Calculated properties

crystal  space group  experimental value  theory  result
hexagonal rubidium palladium sulfide Rb₂Pd₃S₄  No. 180  -  HSEsol  calculated E_g (direct) 2.44 eV; crystallographic density D_x 4.70 g/cm3; energy relative to competing phases -69 meV/atom
Pb2MgF6  P-3  -  HSE06 hybrid DFT  calculated E_g (direct) 6.30 eV
orthorhombic Cu₂AlBS₄  No. 31  -  HSE06 hybrid DFT  calculated E_g (direct) 2.81 eV
triclinic (C₂H₃N₃)₂(I₂)  No. 2  -  HSE06 hybrid DFT  calculated E_g (direct) 3.44 eV
monoclinic rubidium sodium lithium bromide RbNaLi₃Br₅  No. 4  -  DFT (PBE)  calculated E_g (direct) 4.35 eV
Li4CaAs2  R-3m  -  r2SCAN+rVV10  calculated E_g (direct) 2.27 eV
monoclinic iron carbonate  No. 15  -  r2SCAN+U+rVV10  calculated E_g (direct) 3.08 eV
KTl2MoF6  Fm-3m  -  DFT (PBE)  calculated E_g (direct) 0.50 eV
monoclinic Pd₃Se₃SCl₂  No. 8  -  HSE06 hybrid DFT  calculated E_g (direct) 1.38 eV
monoclinic lanthanum manganese technetium oxide La₂MnTcO₆  No. 14  -  r2SCAN+U  calculated E_g (direct) 1.64 eV
Na2ZnTiO4  C2221  -  HSE06 hybrid DFT  calculated E_g (direct) 5.21 eV; crystallographic density D_x 3.26 g/cm3
vaterite lutetium borate  No. 15  LuBO3 (phase not stated): density 6.9 g/cm³  PBE0  calculated E_g (direct) 8.20 eV; crystallographic density D_x 7.41 g/cm3; energy relative to competing phases -55 meV/atom
hexagonal barium calcium fluoride BaCa₂F₆  No. 193  -  HSE06 hybrid DFT  calculated E_g (direct) 8.67 eV
double perovskite Cs₂LiGdCl₆  -  -  HSE06 hybrid DFT  calculated E_g (direct) 6.13 eV
rhombohedral potassium gold sulfide KAu₃S₂  No. 166  -  HSEsol  calculated E_g (direct) 2.18 eV; crystallographic density D_x 6.05 g/cm3
monoclinic PtSiS  No. 14  -  r2SCANh  calculated E_g (direct) 1.83 eV; crystallographic density D_x 8.59 g/cm3
monoclinic germanium dioxide  No. 12  GeO2 (phase not stated): density 4.228 g/cm³ (given as specific gravity); GeO2 (rutile, P42/mnm): band gap 4.68 eV  HSE06 hybrid DFT  calculated E_g (direct) 4.03 eV; crystallographic density D_x 5.37 g/cm3; energy relative to competing phases 122 meV/atom
RbSn2Br5  I4/mcm  optical gap 3.08 eV (powder, 295 K, diffuse reflectance), optical gap 3.2 eV (powder, optical spectroscopy)  HSEsol  calculated E_g (direct) 3.21 eV; calculated electronic band gap E_g with SOC included 2.89 eV; crystallographic density D_x 4.69 g/cm3; energy relative to competing phases -15 meV/atom
tetragonal iron tetrafluoride  No. 109  -  DFT (PBE)  calculated E_g (direct) 1.59 eV
orthorhombic Cs₂LiBi intermetallic  No. 63  -  HSE06 hybrid DFT  calculated E_g (direct) 1.13 eV
CsLu3O5  Cmcm  -  r2SCANh  calculated E_g (direct) 4.70 eV; crystallographic density D_x 8.75 g/cm3; energy relative to competing phases 121 meV/atom
cubic Cs₂LiIr(CN)₆  No. 225  -  HSE06 hybrid DFT  calculated E_g (direct) 7.14 eV
tetragonal lithium copper gallium selenide LiCuGa₂Se₄  No. 82  -  r2SCANh  calculated E_g (direct) 2.08 eV; crystallographic density D_x 4.89 g/cm3; energy relative to competing phases 4 meV/atom
rhombohedral lanthanum cobalt oxide LaCoO₂  No. 166  -  DFT (PBE)  calculated E_g (direct) 0.85 eV